First-principles data

Formula; Symmetry; Functional; Remark; Formation energy [eV per atom]; experimental value
L12 LuPt₃; Pm3̄m, no. 221; LAK; -; -1.06; -
fluorite-type LaH2; Fm-3m; RPBE; -; -0.56; formation enthalpy = -48.3 kcal/mol, or -0.698 eV/atom (298 K)
indium(I) bromide; Cmcm, no. 63; BLYP; it relaxed far from the starting structure; -0.87; formation enthalpy = -175.3 kJ/mol (298 K)
MgCu2-type NdPt₂; -; rev-vdW-DF2; -; -1.07; formation enthalpy = -293.8 kJ/mol (powder, direct synthesis calorimetry)
Pb₃(B₃O₇)(NO₃); Pnma, no. 62; GGA-PBE; -; -1.61; -
cerium tritelluride; Cmcm, no. 63; PBE+D3; -; -0.98; -
Ru2VSi; Fm-3m; SCAN; -; -0.70; -
Sm-211 (BaSm₂CuO₅); -; RPBE; -; -2.44; -